First-principles data

Within PET-OMAD-S (machine-learned potential), Ti₂WAl₃ [P2/m, monoclinic] is found to have an atomic volume of 15.4 Å^3/atom.
Ga2TeS [P63mc] (at 3 GPa) was studied in r2SCAN+D3(BJ), where its atomic volume equals 23.9 Å^3/atom.
Within LC-ωPBE+SOC, BaSrAgBi [F4̄3m, cubic] (pressure: 6 GPa) is found to have an atomic volume of 30.1 Å^3/atom.
Within HSE12s, MgZnY₄Sc₂N₂ [I4/mmm, tetragonal] is found to have an atomic volume of 20.9 Å^3/atom.
ScPd₅Al₄ [P4/mmm, tetragonal] was studied in DFT-LDA, where its atomic volume equals 14.4 Å^3/atom.
Within DFT (PBEsol), MgCdHg₄Te₆ [P3m1, trigonal] (under biaxial strain of +0.5% in the (0001) plane) is found to have an atomic volume of 34.5 Å^3/atom.
Within r2SCAN meta-GGA, HfPbGe₂O₈ [Pmmm, orthorhombic] is found to have an atomic volume of 11.3 Å^3/atom.
LiAs₃ [C2/m, monoclinic] was studied in rSCAN, where its atomic volume equals 19.9 Å^3/atom.
Within DFT (PBEsol), Zr₃SiSe [Cmcm, orthorhombic] (under biaxial strain of +1.6% in the (001) plane) is found to have an atomic volume of 20.5 Å^3/atom.
Ge₂N₂O [Cmc2₁, orthorhombic] (uniaxial strain ∥ [010]: -1%) was studied in DFT (PBEsol), where its atomic volume equals 13.8 Å^3/atom. In the lab, unstrained Ge2N2O (Cmc21) shows a volume of 13.68 Å³/atom (diffraction).
Within HSE06 hybrid DFT, YbCo₂Ge₂ [I4/mmm, tetragonal] is found to have an atomic volume of 15.8 Å^3/atom.
CsRbSr₂As₂ [P4mm, tetragonal] was studied in PBEsol+D3, where its atomic volume equals 38.3 Å^3/atom.
Within DFT (PBEsol), In₂HfZn₃ [P4/mmm, tetragonal] is found to have an atomic volume of 18.7 Å^3/atom.
BaSr₂Ca₃As₆ [R32, rhombohedral] was studied in BEEF-vdW, where its atomic volume equals 30.6 Å^3/atom.
InGa₃P₃Sb [R3m, rhombohedral] was studied in HISS, where its atomic volume equals 23.3 Å^3/atom.
ScGaAu2O6 [P2/m] was studied in DFT-LDA, where its atomic volume equals 11.8 Å^3/atom.